Calculated properties

derived from the RPA on the volume (on r2SCAN's orbitals) predicts that GaSbO4·H2O (space group P-1) has a RPA mass density of 4.749 g/cc.

In experiments on BaSe3 (P-421m), the band gap is 1.6 eV (powder, optical absorption edge). GW (G0W0 from HSE06) predicts that barium triselenide (space group P-421m) has a calculated energy band gap of 2.48 eV.